DFT results

Crystal  Space group  System  Method  Calculated band gap [eV]  experimental value
NbMoCo2Si2  Pmn21  -  LDA  0.00  -
(010)-oriented ordered Sn0.25Ge0.75Se0.5Te0.5 surface  Cm, #8  film thickness 4.1 Å  GGA-PBEsol  0.76  -
ordered Mg0.5Cd0.5Se  R3m, #160  -  GGA-PBEsol  1.21  -
Si3GeSn2  Imm2  (100) surface, 8.3 Å film, hydrogen-capped  RPBE  0.81  -
ZrTiSeS5  Pm  sheet, 2 layers  LDA  0.24  -
(100)-oriented ordered Zr0.5Ti0.5Ge0.5Si1.5 surface  C2, #5  film thickness 8.6 Å  GGA-PBE  0.00  -
(010)-oriented Pt3S2Se4 surface  C2/m, #12  film thickness 11.1 Å  LDA  0.00  -
MoSSe  P63mc, #186  -  HSEsol  1.15  MoSSe (P3m1): band gap = 1.96 eV (film, 1 layer, 13 K, scanning tunnelling spectroscopy)
CdAgZn2  Fm-3m, #225  -  GGA-PBE  0.00  -
La3Mg  -  (111) slab, approx. thickness 9 Å, Pt instead of the outermost La  LDA  0.00  -
FeW  Pm-3m, #221  -  GGA-PBE  0.00  -
NaH4AsO5  P21/m, #11  -  HSE  5.93  -